Q: What does SevenNet-0+D3(BJ) (machine-learned potential) give for SbGaAs2 in No. 160 (remark: doubtful: the cell is unstable against strain in DFT)?
A: The shear modulus (Hill average) is 6.85 GPa, the Young's modulus (Hill average) is 19.63 GPa, the elastic constant C11 is 67.53 GPa, the elastic constant C12 is 39.69 GPa, the elastic constant C13 is 38.88 GPa and the elastic constant C33 is 67.90 GPa.

Task: estimate the MACE-MPA-0 (machine-learned potential) result for L12 PdFe3.
Answer: shear modulus (Hill average) 39.59 GPa, Young's modulus (Hill average) 108.5 GPa, elastic constant C11 156.9 GPa, elastic constant C12 130.2 GPa, elastic constant C44 78.61 GPa and Poisson's ratio (Hill average) 0.370

Task: estimate the SevenNet-0 (machine-learned potential) result for the lead strontium hafnium oxide PbSrHf2O6 in No. 225.
Answer: shear modulus (Hill average) 88.77 GPa, Young's modulus (Hill average) 226.2 GPa, elastic constant C11 324.1 GPa, elastic constant C12 88.33 GPa, elastic constant C44 73.32 GPa and Poisson's ratio (Hill average) 0.274

Task: estimate the MACE-MPA-0 (machine-learned potential) result for ordered YAl0.5Ga0.5O3 in No. 146.
Answer: shear modulus (Hill average) 67.46 GPa, Young's modulus (Hill average) 178.0 GPa, elastic constant C11 281.8 GPa, elastic constant C12 132.4 GPa, elastic constant C13 111.0 GPa and elastic constant C33 220.7 GPa

Task: estimate the DFT-PBE result for In3GaSb4 in P-43m (remark: doubtful).
Answer: shear modulus (Hill average) 14.84 GPa, Young's modulus (Hill average) 39.42 GPa, elastic constant C11 53.48 GPa, elastic constant C12 30.78 GPa, elastic constant C44 17.75 GPa and Poisson's ratio (Hill average) 0.329

Task: estimate the DFT-r2SCAN result for SnSi3 in Cmcm (on the lattice of GeSi3).
Answer: shear modulus (Hill average) 53.03 GPa, Young's modulus (Hill average) 139.9 GPa, Poisson's ratio (Hill average) 0.319, longitudinal speed of sound in a polycrystal 7.004 km/s and transverse speed of sound in a polycrystal 3.609 km/s

Task: estimate the SevenNet-l3i5 (machine-learned potential) result for wurtzite HgTe in No. 186 (on the lattice of CdTe).
Answer: shear modulus (Hill average) 10.88 GPa, Young's modulus (Hill average) 29.67 GPa, elastic constant C11 49.76 GPa, elastic constant C12 31.75 GPa, elastic constant C13 24.63 GPa and elastic constant C33 64.17 GPa
As measured, unstrained HgTe (F-43m) has a shear modulus of 14.7 GPa and a Young's modulus of 39.4 GPa (290 K, Hill average from single-crystal stiffnesses).

Q: What does DFT-PBEsol give for CuAu-ordered GaAs0.5Sb0.5 (remark: doubtful)?
A: The shear modulus (Hill average) is 32.11 GPa, the Young's modulus (Hill average) is 81.59 GPa, the elastic constant C11 is 102.0 GPa, the elastic constant C12 is 32.83 GPa, the elastic constant C13 is 42.28 GPa and the elastic constant C33 is 94.18 GPa.

Task: estimate the PET-OMAD-S (machine-learned potential) result for Pd3Cd3As2 in Pm (remark: doubtful: it relaxed to a cell whose proportions differ from the given one's by over 8%).
Answer: shear modulus (Hill average) 16.59 GPa and Young's modulus (Hill average) 47.11 GPa

Task: estimate the PET-MAD-S 1.6 (machine-learned potential) result for the titanium vanadium tantalum carbide Ti2VTa2C5 in No. 166.
Answer: shear modulus (Hill average) 159.2 GPa, Young's modulus (Hill average) 390.3 GPa, elastic constant C11 440.6 GPa, elastic constant C12 118.8 GPa, elastic constant C13 156.5 GPa and elastic constant C33 387.0 GPa

Task: estimate the PET-OMAD-S (machine-learned potential) result for HfTi5CN5 in No. 156.
Answer: shear modulus (Hill average) 165.1 GPa, Young's modulus (Hill average) 407.9 GPa, elastic constant C11 465.6 GPa, elastic constant C12 134.9 GPa, elastic constant C13 171.6 GPa and elastic constant C33 428.6 GPa

Task: estimate the DFT-PBEsol result for ordered Sn0.125Si0.875 in No. 215 (on the lattice of Si7Ge).
Answer: shear modulus (Hill average) 51.20 GPa, Young's modulus (Hill average) 132.5 GPa, elastic constant C11 158.2 GPa, elastic constant C12 81.70 GPa, elastic constant C44 62.26 GPa and Poisson's ratio (Hill average) 0.294

Task: estimate the DFT-PBE result for calcite-type ScBO3 in No. 167.
Answer: shear modulus (Hill average) 78.61 GPa, Young's modulus (Hill average) 202.6 GPa, elastic constant C11 320.7 GPa, elastic constant C12 122.7 GPa and elastic constant C13 100.8 GPa

Task: estimate the DFT-PBE result for CeCuSnH in P-3m1.
Answer: shear modulus (Hill average) 46.40 GPa, Young's modulus (Hill average) 115.7 GPa, elastic constant C11 154.8 GPa, elastic constant C12 57.82 GPa, elastic constant C13 48.54 GPa and elastic constant C33 92.15 GPa

Task: estimate the MACE-MPA-0 (machine-learned potential) result for intermetallic WCo3PtPd3 in No. 115.
Answer: shear modulus (Hill average) 83.36 GPa, Young's modulus (Hill average) 220.1 GPa, elastic constant C11 270.6 GPa, elastic constant C12 190.2 GPa, elastic constant C13 151.1 GPa and elastic constant C33 309.2 GPa

Q: What does PET-OMat-S (machine-learned potential) give for intermetallic CeCo2Ga2 in No. 139?
A: The shear modulus (Hill average) is 32.28 GPa, the Young's modulus (Hill average) is 87.39 GPa, the elastic constant C11 is 128.2 GPa, the elastic constant C12 is 91.00 GPa, the elastic constant C13 is 80.02 GPa and the elastic constant C33 is 137.7 GPa.

Q: What does SevenNet-l3i5 (machine-learned potential) give for the barium strontium titanium oxide BaSr2Ti3O9 in No. 164?
A: The shear modulus (Hill average) is 98.81 GPa, the Young's modulus (Hill average) is 246.9 GPa, the elastic constant C11 is 299.4 GPa, the elastic constant C12 is 99.05 GPa, the elastic constant C13 is 95.58 GPa and the elastic constant C33 is 299.9 GPa.

Task: estimate the MACE-MPA-0 (machine-learned potential) result for the zirconium cobalt aluminum antimonide Zr6CoAlSb in No. 189 (remark: doubtful: it relaxed to a cell whose proportions differ from the given one's by over 8%).
Answer: shear modulus (Hill average) 48.59 GPa, Young's modulus (Hill average) 127.2 GPa, highest zone-centre vibration of the computed cell 262.2 cm⁻¹ and energy relative to the P-6 order -8.457 meV/atom

Task: estimate the PET-OMat-S (machine-learned potential) result for In3PAsSb in No. 156.
Answer: shear modulus (Hill average) 21.69 GPa, Young's modulus (Hill average) 56.05 GPa, elastic constant C11 76.85 GPa, elastic constant C12 29.71 GPa, elastic constant C13 26.28 GPa and elastic constant C33 86.54 GPa

Q: What does PET-OMat-S (machine-learned potential) give for ordered MnIrSn0.5Si0.5 in No. 31?
A: The shear modulus (Hill average) is 37.17 GPa and the Young's modulus (Hill average) is 99.90 GPa.

Task: estimate the PET-MAD-S 1.6 (machine-learned potential) result for rutile WO2.
Answer: shear modulus (Hill average) 152.2 GPa, Young's modulus (Hill average) 385.5 GPa, elastic constant C11 420.5 GPa, elastic constant C12 325.4 GPa, elastic constant C13 126.9 GPa and elastic constant C33 493.9 GPa

Q: What does PBEsol+D3 give for ordered Mg0.5Hg0.5Se0.5Te0.5 in No. 25?
A: The shear modulus (Hill average) is 11.19 GPa, the Young's modulus (Hill average) is 31.11 GPa, the Poisson's ratio (Hill average) is 0.390, the longitudinal speed of sound in a polycrystal is 3.241 km/s and the transverse speed of sound in a polycrystal is 1.376 km/s.

Task: estimate the EAM (force field) result for intermetallic Fe3Co5 in No. 25.
Answer: shear modulus (Hill average) 44.86 GPa and Young's modulus (Hill average) 122.7 GPa

Task: estimate the DFT-PBE result for the sodium bismuth telluride NaBiTe2 in No. 166.
Answer: shear modulus (Hill average) 15.37 GPa, Young's modulus (Hill average) 38.75 GPa, elastic constant C11 55.04 GPa, elastic constant C12 16.06 GPa and elastic constant C13 17.07 GPa